reidite (ZrSiO4) in I41/a, +2.4% biaxial (001) strain at constant perpendicular cell length by PET-OMAD-S+D3(BJ) (machine-learned potential) (remark: without LO-TO splitting) => top optical phonon 820 cm⁻¹ [experiment: unstrained ZrSiO4 (I41/a): highest zone-centre phonon = 887 cm⁻¹ (298 K, Raman)]
monoclinic Y3LuB4 in Cm by r2SCAN => density of states within about 0.4 eV of the Fermi level 0.592 states/eV per atom
orthorhombic CrAu5 in Cmmm, biaxial ε_∥ = -2.25%, (001) plane by r2SCAN => density of states within about 0.4 eV of the Fermi level 0.322 states/eV per atom, highest zone-centre vibration of the computed cell 190.7 cm⁻¹, largest spin moment on one atom 3.929 μB
cubic Ta6SeS in Pm-3 by r2SCAN+SOC => energy of formation 0.03 eV per atom
rhombohedral HfNbCN in R3m by LDA (remark: doubtful: it includes the strain energy of another functional's geometry) => energy of formation -1.38 eV per atom
LaPd3Au2 in P6/mmm by AM05 => volume 18.9 Å³ per atom
Mg2Y2Cu2AsP3 in Cm by r2SCAN (remark: doubtful) => mean electron mass 0.50 electron masses
monoclinic Cu3Si2 in C2/m by PBEsol => energy of formation -0.01 eV per atom
trigonal Cd2Be2STe3 in P3m1 by r2SCAN+SOC => mean electron mass 0.21 electron masses
monoclinic La2Zn3Al in Cm by r2SCAN => energy of formation -0.44 eV per atom
Ga3AlN2As2 in R3m by HSE06 => density of states within about 0.2 eV of the Fermi level 0.084 states/eV per atom
monoclinic KAuI2 in C2/m by B1WC => lowest optical phonon at the zone centre (negative if imaginary) 41.10 cm⁻¹
tetragonal In2GaAl2As5 in I-4m2 by r2SCAN (remark: doubtful) => static permittivity 12.8
cubic Sr4Po3S in Pm-3m by PET-MAD-S 1.6 (machine-learned potential) => volume 36.8 Å³ per atom
Co3Si in Pm-3m by HSE12s => calculated band gap 0.00 eV [experiment: Co3Si (phase not stated): band gap = 0 eV (metallic, no gap)]
tetragonal Ti3MoCu2 in P4/mmm by PET-OMat-S (machine-learned potential) => shear modulus (Hill average) 38.43 GPa, Young's modulus (Hill average) 105.1 GPa, elastic constant C11 182.7 GPa, elastic constant C12 122.5 GPa, elastic constant C13 107.2 GPa, elastic constant C33 159.1 GPa